YAH (YAlO<sub>3</sub>) by DFT (PBEsol) => V/N 11.7 Å3/atom [observed: volume = 12.34 Å³/atom (diffraction)]
K<sub>3</sub>SbTe<sub>4</sub> (space group R3c, rhombohedral) by LAK => computed minimum direct band gap 0.839 eV
Mo<sub>2</sub>S<sub>3</sub>Te (space group P3m1, trigonal), +3% uniaxial deformation along [0001] by PBE+D3(BJ) => computed E<sub>gap</sub> 0.00 eV
TiSnSe<sub>2</sub>Te<sub>2</sub> (space group Pm, monoclinic) by optB88-vdW => V/N 29.1 Å3/atom